DFT results

Within DFT (r2SCAN), AlB2-type MnB2 is found to have a largest atom-resolved magnetic moment of 2.90 Bohr magnetons, a volume magnetization μ_0M of 0.00 T, a modulus of the electron spin polarization P(E_F) of 0.00 % and an energy advantage of parallel spin alignment over the best alternative arrangement of -212 meV per magnetic atom. Measurements on it find an ordered moment of 2.6 μB (powder, for Mn, neutron diffraction) and a saturation moment per atom of 0.19 μB (per Mn atom, corrected for Mn3B4 impurity). Within DFT (r2SCAN), MgBeSi2As4 (I-4) is found to have a volumetric mass density of 3.82 g/cc, a decomposition energy ΔE_d (compound minus competing phases) of 47 meV per atom and an atomization energy per atom of 3.60 eV per atom. weberite-type Tb3NbO7 was studied in G₀W₀@r2SCAN (remark: 4f levels left out), where its computed E_g (G0W0) equals 4.85 eV. Within the study of adsorption in HSE06+D4 (starting from r2SCAN+rVV10's structures), a (010) slab of Ge5TeSe4 (Cm) is found to have a HSE06-D4 adsorption energy of CO of -0.24 eV. Within DFT (r2SCAN), a (11-2) slab of Ta3Nb2Ru (C2/m) is found to have a γ_surf of 2.63 J m-2. Within DFT (r2SCAN), Ba2GeSe4 (P21/m) is found to have a magnetic moment per atom of 0.00 μB per atom. Within hybrid DFT (HSE06), Ag2CdSiTe2S2 (C2) is found to have a p-type Fermi surface complexity factor calculated with the HSE06 hybrid functional of 1.2, a HSE06 hole effective mass along the lightest direction of 0.58 m_0, a HSE06 hole effective mass along the heaviest direction of 1.08 m_0, a min[E_VB1(k) − E_VB2(k)] for the top two valence bands near the VBM (HSE06) of 0.16 eV, an assured p-type complexity factor at the HSE06 level of 1.0 and an assured hole density-of-states effective mass (HSE06) of 0.73 m_0. The (001) surface of Sc4Te4Se (C2/m) was studied in r2SCAN+rVV10, where its WF equals 4.40 eV. A (0001) slab of PtS (R-3m) was studied in BEEF-vdW, on RPBE's structures, where its adsorption energy ΔE_O calculated with the BEEF-vdW functional equals 1.14 eV, its adsorption energy ΔE_ads of OOH calculated with the BEEF-vdW functional equals 4.17 eV and its oxygen adsorption energy minus OOH adsorption energy calculated with the BEEF-vdW functional equals -3.02 eV. LiVP4O12·6H2O (C2/c) was studied in r2SCAN+rVV10, where its volumetric mass density equals 2.37 g/cc, its decomposition energy ΔE_d (compound minus competing phases) equals 59 meV per atom and its atomization energy per atom equals 4.51 eV per atom. Within r2SCAN+rVV10, AgIn4AlSe8 (P2) is found to have a ΔH_f of -0.68 eV per atom. Within DFT (r2SCAN), MoCo (R-3m) is found to have an E_form of the lowest-energy stoichiometric antisite pair of 0.24 eV. LuCo3CuB (P6/mmm) was studied in DFT (r2SCAN), where its computed energy gap equals 0.00 eV. The (100) surface of NiGeSb (P21/c) (no spin) was studied in RPBE, where its γ_surf equals 0.56 J m-2. Ag2InAlTe4 (I-4) was studied in DFT (r2SCAN), where its B_0 equals 44 GPa. Within DFT (r2SCAN), the (114) surface of Cu5S4 (I-42m) is found to have a γ_surf of 0.54 J m-2. Within r2SCAN+rVV10, the (0001) surface of FeZrCl6 (P-31c) is found to have a γ_surf of 0.10 J m-2. rhombohedral LaGaO3 was studied in r2SCAN+rVV10, where its magnetic moment per atom equals 0.00 μB per atom. Within DFT (r2SCAN), F at an interstitial site (F_i) in monoclinic Dy2O3 (remark: 4f moments left out) is found to have a relaxation volume Ω_rel of an interstitial fluorine atom of 5.5 Å^3 and a change in the cell's net magnetic moment due to a single fluorine interstitial of 1 Bohr magnetons. ZnBe2Se3 (Cc) (start: r²SCAN) was studied in GW (G₀W₀@r2SCAN), where its computed energy gap equals 4.14 eV. Within RPBE, a (110) slab of Ni3P (I-4) is found to have an energy of carbon adsorption with the revised Perdew–Burke–Ernzerhof (RPBE) functional of 2.942 eV, a RPBE E_ad(CH3) of 0.93 eV and a RPBE adsorption energy difference ΔE_C − ΔE_CH3 of 2.01 eV. Within DFT (r2SCAN), MgZr4N5 (I4/m) is found to have a modulus of elasticity in shear of 168 GPa and a Young modulus of 410 GPa. Within hybrid DFT (HSE06), AgAlGeSe4 (I-4) is found to have a computed energy gap of 2.46 eV. When AgAlGeSe4 (phase not stated) is measured, the band gap is 2.02 eV. Within r2SCAN+rVV10, Mn2GeC (P63/mmc) is found to have a largest atom-resolved magnetic moment of 2.07 Bohr magnetons, a volume magnetization μ_0M of 0.00 T, a modulus of the electron spin polarization P(E_F) of 0.00 % and an energy advantage of parallel spin alignment over the best alternative arrangement of -59 meV per magnetic atom.